Simulation summary

Q: What does GGA-PBEsol give for In4RhCu in I422?
A: The incompressibility is 94 GPa.

Q: What does DFT-LDA give for hafnium germanate (HfGeO4) in Pmmm (remark: doubtful: it includes the strain energy of another functional's geometry)?
A: The heat of formation is -2.88 eV/atom.

Task: estimate the optB86b-vdW result for Sr2IrPtGe6 (strontium iridium platinum germanide) in Amm2.
Answer: near-Fermi-level density of states (DOS, window half-width ≈ 0.4 eV) 0.327 states/eV per atom and E_mix (ref. SrIrGe3 and SrPtGe3, both I4mm) -5.472 meV per atom

Q: What does GGA-PBEsol give for Li2InBiCl6 (lithium indium bismuth chloride) in R-3?
A: The incompressibility is 17 GPa.

Task: estimate the HSE06 hybrid DFT result for LaAuF6 (lanthanum gold fluoride) in Fm-3m.
Answer: near-Fermi-level density of states (DOS, window half-width ≈ 0.2 eV) 0.808 states/eV per atom

Task: estimate the DD-PBE0 result for SrMoO4 in Cmcm.
Answer: calculated electronic band gap 6.68 eV

Q: What does PBEsol+SOC give for the Pt-Rh compound Pt3Rh in P-6m2?
A: The near-Fermi-level density of states (DOS, window half-width ≈ 0.2 eV) is 1.760 states/eV per atom.

Task: estimate the optB88-vdW result for Ag2B (silver boride) in Pnnm (remark: doubtful: it includes the strain energy of another functional's geometry).
Answer: heat of formation 0.80 eV/atom

Task: estimate the HSE06 hybrid DFT result for CaSnN2 (calcium tin nitride) in I-42d.
Answer: calculated lowest direct bandgap 2.399 eV
As measured, CaSnN2 (R-3m) has a band gap of 2.3 eV (UV-vis diffuse reflectance).

Q: What does MACE-MPA-0 (machine-learned potential) give for SrRhSn in P4/nmm (+1% uniaxial strain along [110])?
A: The V/N is 27.4 A^3/atom.

Q: What does HSE06 hybrid DFT give for KTaP2 (potassium tantalum phosphide) in I-42d?
A: The calculated lowest direct bandgap is 1.290 eV.

Q: What does N12-SX give for Ba2CdWO6 (barium cadmium tungsten oxide) in I4/m?
A: The calculated electronic band gap is 4.83 eV.

Q: What does HSE06 hybrid DFT give for Ag3ZrF7 (silver zirconium fluoride) in Cm?
A: The calculated electronic band gap is 3.55 eV.

Task: estimate the PET-OMat-S (machine-learned potential) result for V6AlGe in Amm2.
Answer: softest optical mode frequency at q = 0 (negative if unstable) 93.86 cm^-1

Task: estimate the GGA-PBEsol result for Zr3N2 in R-3m (at 3 GPa) (remark: doubtful: the average over energy may be far from the value at the Fermi level itself, and can even change the other way).
Answer: near-Fermi-level density of states (DOS, window half-width ≈ 0.2 eV) 0.544 states/eV per atom

Q: What does GGA-PBEsol give for WSi5C6 in P3m1 (remark: without LO-TO splitting)?
A: The maximum zone-center phonon frequency (no LO-TO splitting) is 884 cm^-1.

Task: estimate the PET-MAD-S 1.6 (machine-learned potential) result for ordered CdS0.25Se0.25Te0.5 in P3m1.
Answer: softest optical mode frequency at q = 0 (negative if unstable) 24.58 cm^-1, average lattice thermal conductivity at 300 K 3.087 W/m·K, κ_L perpendicular to c at 300 K 3.277 W/m·K, κ_L along the c axis at 300 K 2.706 W/m·K and Tr(κ_L)/3 at 300 K with zero isotopic mass variance 3.129 W/m·K

Q: What does HSEsol give for Y2Co2Cu in Immm?
A: The calculated electronic band gap is 0.00 eV.

Q: What does r2SCAN meta-GGA give for the Ir-In-Al compound Ir3InAl2 in P4/mmm?
A: The near-Fermi-level density of states (DOS, window half-width ≈ 0.2 eV) is 0.274 states/eV per atom, the Drude plasma energy ħω_p averaged over directions is 5.524 eV, the in-plane Drude plasma frequency is 5.432 eV, the c-axis Drude plasma frequency is 5.704 eV, the orientation-averaged ρλ product is 13.86 10⁻¹⁶ Ω m² and the ρ_0λ within the basal plane is 16.43 10⁻¹⁶ Ω m².

Q: What does HSE06 hybrid DFT give for gamma-SrRh2As2 (+1.2% axial strain in the [001] direction)?
A: The near-Fermi-level density of states (DOS, window half-width ≈ 0.2 eV) is 0.357 states/eV per atom, the elastic strain energy is 0.590 meV per atom and the longitudinal stress in uniaxial tension (+) or compression (−) is 0.897 GPa.

Task: estimate the GGA-PBEsol result for Co2PdAl3 in P-3m1.
Answer: heat of formation -0.66 eV/atom

Task: estimate the B1WC result for CdAlPS in R3m.
Answer: calculated lowest direct bandgap 2.739 eV

Q: What does MACE-MPA-0 (machine-learned potential) give for germanium disulphide (GeS2) in Pa-3 (remark: doubtful: it includes the strain energy of another functional's geometry)?
A: The heat of formation is 0.12 eV/atom.
As measured, GeS2 (P21/c) has a formation enthalpy of -125 kJ/mol (at 298 K, by fluorine bomb calorimetry).

Q: What does rev-vdW-DF2 give for ordered Ba0.5Sr0.5Pb2Te3 in C2/m (-1.2% axial strain in the [010] direction)?
A: The elastic strain energy is 0.679 meV per atom and the longitudinal stress in uniaxial tension (+) or compression (−) is -0.480 GPa.

Q: What does rev-vdW-DF2 give for BaRh2GeAs in I4mm?
A: The c33 is 81.29 GPa, the c44 is 33.89 GPa, the Poisson's ratio (Hill) is 0.280, the isotropic aggregate V_P is 4.113 km s⁻¹, the transverse elastic wave velocity in the polycrystal is 2.274 km s⁻¹ and the θ_D from elastic constants is 269.3 K.

Q: What does MACE-MPA-0 (machine-learned potential) give for the Y-Ag-Al compound YAg2Al3 in P6/mmm?
A: The incompressibility is 97 GPa.

Task: estimate the HSE06 hybrid DFT result for CrCo2 in Immm (remark: doubtful: the cell isn't fully relaxed).
Answer: near-Fermi-level density of states (DOS, window half-width ≈ 0.4 eV) 0.403 states/eV per atom, spin polarisation in the vicinity of the Fermi level -15.55 % and maximum local spin moment 3.645 μB

Task: estimate the GGA-PBEsol result for Lu3Cu2AgO6 (lutetium copper silver oxide) in C2/m.
Answer: V/N 14.7 A^3/atom

Task: estimate the DFT-LDA result for η-AuSn4 in Ccce (-1.5% axial strain in the [100] direction).
Answer: near-Fermi-level density of states (DOS, window half-width ≈ 0.2 eV) 0.434 states/eV per atom

Task: estimate the LC-ωPBE result for ordered Sr0.25Ca0.75S in P4/mmm.
Answer: calculated lowest direct bandgap 8.387 eV

Task: estimate the r2SCAN+D3(BJ)-ATM result for TiAu4 in I4/m (remark: doubtful: the average over energy may be far from the value at the Fermi level itself, and can even change the other way).
Answer: near-Fermi-level density of states (DOS, window half-width ≈ 0.2 eV) 0.648 states/eV per atom

Q: What does DFT-LDA give for half-Heusler HfPtGe in F-43m?
A: The incompressibility is 175 GPa.